| crystal | space group | system | functional | remark | result | experiment |
|---|---|---|---|---|---|---|
| monoclinic Ni8Pt2Fe | C2/m | - | GGA-PBEsol | - | volume 11.4 Å³ per atom | - |
| rhombohedral AgKC2N2 | R-3m | -3% strain applied along the [1-100] axis | DFT-LDA | - | calculated band gap 3.19 eV | - |
| rhombohedral MoMn2N | R3m | (11-20)-plane biaxial strain: -1% | r²SCAN | doubtful | volume 11.2 Å³ per atom | - |
| monoclinic PtSnTiSe6 | Cm | - | HSE | - | calculated smallest direct gap 1.310 eV | - |
| rhombohedral CoGaF6 | R-3 | uniaxial [0001] strain of +1.5%, laterally clamped | v2-sregTM | doubtful: the run may have ended in a false, metastable or unconverged electronic or spin state | calculated band gap 0.00 eV | - |
| trigonal Co6RhIr3 | P3m1 | - | r²SCAN | - | net magnetic moment 1.28 μB per atom | - |
| Ti4Ru | R-3m | - | SevenNet-0 (machine-learned potential) | - | shear modulus (Hill average) 21.65 GPa; Young's modulus (Hill average) 61.89 GPa; elastic constant C11 177.1 GPa; elastic constant C12 135.7 GPa; elastic constant C13 123.4 GPa; elastic constant C33 189.2 GPa | - |
| monoclinic Bi5PbHg2 | Cm | (010)-plane biaxial strain: +0.8% | r²SCAN | - | density of states within about 0.2 eV of the Fermi level 0.460 states/eV per atom | - |
| orthorhombic Hg2CdTe3 | F222 | - | GGA-PBEsol | - | formation energy -0.07 eV per atom | - |
| tetragonal CuPd5P | P4/mmm | - | HSE | doubtful: it includes the strain energy of another functional's geometry | formation energy -0.45 eV per atom | - |
| triclinic C2H6N10S2 | P-1 | - | HSE06+D3 | - | calculated smallest direct gap 3.478 eV | - |
| Ta2Mn | I4/mmm | - | HSE | - | bulk modulus 237 GPa | - |
| Nb2SnO6 | C2/c | - | r²SCAN | - | hole mass (harmonic mean over directions) 0.966 m_e | - |
| monoclinic MoBr4 | C2/m | -0.8% strain applied along the [001] axis | r²SCAN+rVV10 | - | longest distance from Br to its first shell of neighbours 2.653 Å | - |
| monoclinic C2H4P4 | Cc | - | HSE06+D3 | - | calculated band gap 3.10 eV | - |
| tetragonal SnRbCsI6 | P4/nmm | - | DFT-LDA | - | formation energy -1.27 eV per atom | - |
| monoclinic Al4ScY3O12 | Pm | - | r²SCAN+D3(BJ) | - | formation energy -3.67 eV per atom | - |
| trigonal ScGe2SbTe5 | P3m1 | (0001)-plane biaxial strain: -2% | GW (G₀W₀@r²SCAN) | - | calculated smallest direct gap 0.540 eV | - |
| orthorhombic AlCuAgPt | Pmmm | - | GGA-PBEsol | - | formation energy -0.38 eV per atom | - |
| monoclinic TaZr2HfSe8 | P2/m | - | r²SCAN+D3(BJ) | - | density of states within about 0.4 eV of the Fermi level 0.291 states/eV per atom | - |
| C24H22N2O4 | P-1 | - | HSE06+D3(BJ) | - | mean electron effective mass 2.48 electron masses | - |
| La2Ir | R-3m | - | vdW-DF-C09 | - | density of states within about 0.2 eV of the Fermi level 1.006 states/eV per atom; mean Fermi velocity 4.048 10⁵ m/s | - |
| orthorhombic Zn11Mn3 | Immm | - | DFT-LDA | - | net magnetic moment 0.55 μB per atom | - |
| trigonal CrWSi4C6 | P3m1 | - | GGA-PBEsol | - | net magnetic moment 0.16 μB per atom | - |
| BeCo2Si | P4/mmm | - | vdW-DF2 | without LO-TO splitting | highest zone-center phonon frequency 444 cm⁻¹ | - |
| hexagonal Nb4B2SnSe | P-6m2 | - | r²SCAN | - | lattice constant a 3.373 Å; lattice constant c 12.86 Å; density 7.743 g/cm³; mean distance to the nearest neighbour 2.407 Å | - |
| fcc Co | - | -3% strain applied along the [001] axis | GGA-PBEsol | - | volume 10.4 Å³ per atom | unstrained Co (Fm-3m): volume 11.13 Å³/atom (diffraction) |
| tetragonal Mn5WSc4 | P4/mmm | ferromagnetic configuration | r²SCAN | - | density of states within about 0.4 eV of the Fermi level 1.059 states/eV per atom; spin polarisation near the Fermi level -33.86 %; largest spin moment on one atom 3.900 μB | - |
| cubic perovskite NbSrO3 | - | pressure: 10 GPa | MS0 | - | density of states within about 0.2 eV of the Fermi level 0.223 states/eV per atom | - |
| monoclinic AlCuTi2 | P21/m | - | EAM (force field) | doubtful: it relaxed to a cell whose proportions differ from the given one's by over 8% | bulk modulus 74 GPa | - |
| orthorhombic AlCuTe2 | Pmn21 | - | HSE | - | calculated band gap 0.95 eV | AlCuTe2 (I-42d): band gap 2.06 eV (approximate) |
| tetragonal SnIn3Pd12 | P4/mmm | - | r²SCAN+rVV10 | - | density of states within about 0.4 eV of the Fermi level 0.670 states/eV per atom | - |